| formula | space group | method | ΔEf [eV/atom] | expt. |
|---|---|---|---|---|
| C16 Zr2Ni | I4/mcm | DFT (r2SCAN) | -0.30 | formation enthalpy -112 kJ/mol, or -0.386 eV/atom (powder, calorimetry) |
| cubic K2Ge2O3 | I213 | DFT (r2SCAN) | -1.60 | - |
| Fe2P-type Pd2Ge | - | DFT (r2SCAN) | -0.52 | - |
| tetragonal Pb4PtCs | P4/nbm | DFT (PBE) | -0.20 | - |
| rhombohedral InTlF6 | R-3 | r2SCAN+rVV10 | -2.41 | - |
| tetragonal NbZr4Te4 | I4/m | DFT (r2SCAN) | -0.93 | - |
| monoclinic Rh2NiTe4 | C2/m | DFT (r2SCAN) | -0.36 | - |
| K2LuYO4 | P2/m | DFT (r2SCAN) | -3.01 | - |
| rhombohedral BiSbCl6 | R3 | HSE06+D3 | -1.01 | - |
| monoclinic ThP2 | P21/m | r2SCAN+rVV10 | -1.24 | - |
| orthorhombic PtLuTb2 | Pnma | DFT (r2SCAN) | -0.76 | - |
| Ca5Pd2Ge | Cmcm | DFT (r2SCAN) | -0.57 | - |